We ran r²SCAN on ThMn2B6 [Immm, No. 71] and found that its largest atomic moment is 2.00 μB, its magnetisation is 0.00 T, its size of the spin polarisation at Fermi level is 0.0 % and its lead of parallel spins over the best other order is -145 meV per magnetic atom.
We ran r²SCAN on RbMoO3 [Pm-3m, No. 221] (remark: the magnetic order is undecided) and found that its largest atomic moment is 0.07 μB, its magnetisation is 0.02 T, its size of the spin polarisation at Fermi level is 4 % and its lead of parallel spins over the best other order is 2 meV per magnetic atom.
When Ta2Co3Si [P63/mmc, No. 194] is calculated with r2SCAN+rVV10, the largest atomic moment is 0.08 μB, the magnetisation is 0.06 T, the size of the spin polarisation at Fermi level is 12 % and the lead of parallel spins over the best other order is 0.0 meV per magnetic atom.
We ran r²SCAN on MgCo4Ge3 [R3, No. 146] and found that its largest atomic moment is 0.74 μB, its magnetisation is 0.28 T, its size of the spin polarisation at Fermi level is 54 % and its lead of parallel spins over the best other order is 60.4 meV per magnetic atom.
When Al3CrO4(OH)4 [R3m, No. 160] is calculated with r2SCAN+rVV10, the largest atomic moment is 2.39 μB, the magnetisation is 0.00 T and the lead of parallel spins over the best other order is -3 meV per magnetic atom.
We ran r²SCAN on VAlB4 [Pmmm, No. 47] and found that its largest atomic moment is 0.90 μB, its magnetisation is 0.00 T, its size of the spin polarisation at Fermi level is 0.0 % and its lead of parallel spins over the best other order is -61.6 meV per magnetic atom.
We ran r²SCAN on NaCrSe2 [R-3m, No. 166] (remark: the magnetic order is undecided) and found that its largest atomic moment is 2.97 μB, its magnetisation is 0.42 T and its lead of parallel spins over the best other order is 0.0 meV per magnetic atom. When it is measured, the ordered moment is 2.3 μB (for Cr, neutron diffraction) and the saturation moment per atom is 0.75 μB (single crystal, in a saturating field, 2 K, SQUID magnetometry).
We ran r²SCAN on GdZrH4 [P4/mmm, No. 123] and found that its largest atomic moment is 6.89 μB, its magnetisation is 1.31 T, its size of the spin polarisation at Fermi level is 21 % and its lead of parallel spins over the best other order is 8 meV per magnetic atom.
We ran r²SCAN on Pt2MnAl [Fm-3m] (remark: the magnetic order is undecided) and found that its largest atomic moment is 4.03 μB, its magnetisation is 0.00 T, its size of the spin polarisation at Fermi level is 0.0 % and its lead of parallel spins over the best other order is -3 meV per magnetic atom.
We ran r2SCAN+rVV10 on Ca2La3Ge3 [P63/mcm, No. 193] and found that its largest atomic moment is 0.08 μB, its magnetisation is 0.05 T and its size of the spin polarisation at Fermi level is 45 %.
When Sr4Ti5P2O9 [P4/mbm] is calculated with r²SCAN (remark: the magnetic order is undecided), the largest atomic moment is 0.22 μB, the magnetisation is 0.03 T, the size of the spin polarisation at Fermi level is 5 % and the lead of parallel spins over the best other order is 0.0 meV per magnetic atom.
We ran r²SCAN on MnNiAs2 [P-3m1, No. 164] and found that its largest atomic moment is 3.52 μB, its magnetisation is 0.00 T, its size of the spin polarisation at Fermi level is 0.0 % and its lead of parallel spins over the best other order is -75 meV per magnetic atom.
We ran GGA-PBEsol on NbFeB3 [Cmcm, No. 63] and found that its largest atomic moment is 0.71 μB, its magnetisation is 0.00 T, its size of the spin polarisation at Fermi level is 0.0 % and its lead of parallel spins over the best other order is -5 meV per magnetic atom.
We ran r²SCAN on MgZr2C [P63/mmc, No. 194] and found that its largest atomic moment is 0.02 μB, its magnetisation is 0.02 T and its size of the spin polarisation at Fermi level is 17 %.
We ran r²SCAN on MoIrGe [Pnma, No. 62] and found that its largest atomic moment is 0.96 μB, its magnetisation is 0.00 T, its size of the spin polarisation at Fermi level is 0.0 % and its lead of parallel spins over the best other order is -10.7 meV per magnetic atom.
When K2Ru3Ge3 [P-6m2, No. 187] is calculated with r2SCAN+rVV10 (remark: the magnetic order is undecided), the largest atomic moment is 0.45 μB, the magnetisation is 0.08 T, the size of the spin polarisation at Fermi level is 18 % and the lead of parallel spins over the best other order is 0.0 meV per magnetic atom.
We ran r²SCAN on YbAl2C2 [P-3m1, No. 164] (remark: the magnetic order is undecided) and found that its largest atomic moment is 0.20 μB, its magnetisation is 0.03 T, its size of the spin polarisation at Fermi level is 82 % and its lead of parallel spins over the best other order is 1 meV per magnetic atom.
We ran r²SCAN on ReMnB4 [P-6m2, No. 187] and found that its largest atomic moment is 1.03 μB, its magnetisation is 0.00 T, its size of the spin polarisation at Fermi level is 0.0 % and its lead of parallel spins over the best other order is -31 meV per magnetic atom.
When LiFeP [P4/nmm, No. 129] is calculated with r2SCAN+rVV10, the largest atomic moment is 2.32 μB, the magnetisation is 0.00 T, the size of the spin polarisation at Fermi level is 0.0 % and the lead of parallel spins over the best other order is -151 meV per magnetic atom.
When C15 ZrZn2 [Fd-3m, No. 227] is calculated with GGA-PBEsol, the largest atomic moment is 0.48 μB, the magnetisation is 0.19 T, the size of the spin polarisation at Fermi level is 52 % and the lead of parallel spins over the best other order is 19 meV per magnetic atom. When it is measured, the saturation magnetisation is 0.04 T.
We ran r²SCAN on VRh2B2 [P31, No. 144] (remark: the magnetic order is undecided) and found that its largest atomic moment is 0.62 μB, its magnetisation is 0.00 T, its size of the spin polarisation at Fermi level is 0.0 % and its lead of parallel spins over the best other order is -4 meV per magnetic atom.
We ran r²SCAN on B2 TaRu [Pm-3m, No. 221] and found that its largest atomic moment is 0.51 μB, its magnetisation is 0.20 T, its size of the spin polarisation at Fermi level is 59 % and its lead of parallel spins over the best other order is 5 meV per magnetic atom.
When Zr3Fe8Cd [R3m, No. 160] is calculated with r²SCAN, the largest atomic moment is 2.55 μB, the magnetisation is 1.02 T, the size of the spin polarisation at Fermi level is 35 % and the lead of parallel spins over the best other order is 14 meV per magnetic atom.
We ran r²SCAN on LaOsH6 [R-3m, No. 166] and found that its largest atomic moment is 0.41 μB, its magnetisation is 0.15 T, its size of the spin polarisation at Fermi level is 100 % and its lead of parallel spins over the best other order is 6 meV per magnetic atom.
We ran r²SCAN on Mo2CoGa2B2 [Cmmm, No. 65] (remark: the magnetic order is undecided) and found that its largest atomic moment is 0.79 μB, its magnetisation is 0.07 T, its size of the spin polarisation at Fermi level is 3 % and its lead of parallel spins over the best other order is 1 meV per magnetic atom.
When BaMnS3 [P63/mmc, No. 194] is calculated with r²SCAN, the largest atomic moment is 2.90 μB, the magnetisation is 0.00 T and the lead of parallel spins over the best other order is -51 meV per magnetic atom.
We ran r²SCAN on LiCaFeN2 [P21/c] and found that its largest atomic moment is 3.11 μB, its magnetisation is 0.00 T and its lead of parallel spins over the best other order is -626 meV per magnetic atom.
We ran r²SCAN on TiCrH3 [P4/nmm, No. 129] and found that its largest atomic moment is 2.37 μB, its magnetisation is 0.00 T, its size of the spin polarisation at Fermi level is 0.0 % and its lead of parallel spins over the best other order is -359.2 meV per magnetic atom.
We ran r²SCAN on pyrite-type IrS2 (remark: the magnetic order is undecided) and found that its largest atomic moment is 0.19 μB, its magnetisation is 0.17 T, its size of the spin polarisation at Fermi level is 23 % and its lead of parallel spins over the best other order is 0.0 meV per magnetic atom.
When HoMgO3 [Pnma, No. 62] is calculated with r²SCAN (remark: 4f moments left out), the largest atomic moment is 0.41 μB, the magnetisation is 0.20 T and the lead of parallel spins over the best other order is 1 meV per magnetic atom.
We ran r²SCAN on L12 Fe3Ga and found that its largest atomic moment is 2.60 μB, its magnetisation is 1.75 T, its size of the spin polarisation at Fermi level is 48 % and its lead of parallel spins over the best other order is 155 meV per magnetic atom. Experiment gives Fe3Ga (Fm-3m) an ordered moment of 1.7 μB (for Fe).
We ran r²SCAN on Ag3O2 [R-3m] (remark: the magnetic order is undecided) and found that its largest atomic moment is 0.16 μB, its magnetisation is 0.09 T, its size of the spin polarisation at Fermi level is 29 % and its lead of parallel spins over the best other order is 3.8 meV per magnetic atom.